PBEsol predicts that the (001) surface of eta-AuSn4 (Ccce) (9.8 Å film) has a density of states within about 0.2 eV of the Fermi energy of 0.484 states/eV per atom.

PBEsol predicts that P-site Ge (Ge_P) (site 1 of 2) in LaO8P2Y (No. 119) (16.7% Ge doping) (remark: doubtful: the moment doesn't fit the electron count, so bands are partly filled on this k-mesh) has a calculated largest spacing between adjacent energy levels near the Fermi level of 5.072 eV and a calculated HOMO-LUMO gap of 0.000 eV.

SevenNet-l3i5 (machine-learned potential) predicts that cubic GeTe (No. 225) has a V/N of 27.2 Å³ per atom. When it is measured, the volume is 26.81 Å³/atom (diffraction).

optB88-vdW gives the (110) face of B2 AlPd (No. 221) (6.5 Å thick film) (remark: doubtful: it includes the strain energy of another functional's geometry) an E_surf of 1.33 J m⁻².

LDA predicts that the (001) face of rock-salt MgO (8.5 Å thick film) has a valence band maximum below the vacuum level of 5.35 eV. As measured, MgO (Fm-3m) has an ionisation energy of 6.7 eV (MIES).

PBEsol predicts that Si-site Al (Al_Si) (next to 4 C) in CGeSi2 (No. 115) (12.5% Al doping) has a density of states within about 0.4 eV of the Fermi energy of 0.148 states/eV per atom.

RPBE gives Ge4Te3S (Pm-3m) a bulk modulus B of 47 GPa.

revPBE predicts that Te-site Bi (Bi_Te) (site 1 of 2) in Ge2SeSnTe2 (No. 8) (on 1 of 8 sublattice sites) (remark: doubtful: it includes the strain energy of another functional's geometry) has a substitution energy of 1.12 eV.